Calculated properties

SnSbO$_{4}$ (Cmmm, orthorhombic) by r2SCAN => mean atomic volume 12.8 A^3/atom
La$_{2}$AsS (R-3m, rhombohedral) by r2SCAN+rVV10 => mean atomic volume 27.3 A^3/atom
Ca$_{3}$Ni$_{2}$ (R-3, rhombohedral) by r2SCAN => mean atomic volume 24.6 A^3/atom
Ba$_{2}$YGaS$_{5}$ (Cmc2$_{1}$, orthorhombic) by r2SCAN+rVV10 => mean atomic volume 26.0 A^3/atom
NiCu2Sn4 (C2/m) by r2SCAN => mean atomic volume 18.9 A^3/atom
Th$_{2}$Se$_{5}$ (Pbcn, orthorhombic) by r2SCAN => mean atomic volume 24.7 A^3/atom [experimental value: volume = 24.07 Å³/atom (diffraction)]
Ni2IrTe6 (P-31m) by r2SCAN+rVV10 => mean atomic volume 23.4 A^3/atom
β-CaCu (Pnma, orthorhombic) by r2SCAN => mean atomic volume 23.6 A^3/atom
LaPd$_{2}$Ag (Pmmn, orthorhombic) by r2SCAN => mean atomic volume 20.5 A^3/atom
Rb$_{4}$KTl$_{3}$Br$_{8}$ (R-3m, rhombohedral) by r2SCAN+rVV10 => mean atomic volume 37.9 A^3/atom
Sc$_{4}$IrAg (F-43m, cubic) by r2SCAN => mean atomic volume 20.8 A^3/atom
MnRhPuO6 (C2/c) by r2SCAN+U => mean atomic volume 11.4 A^3/atom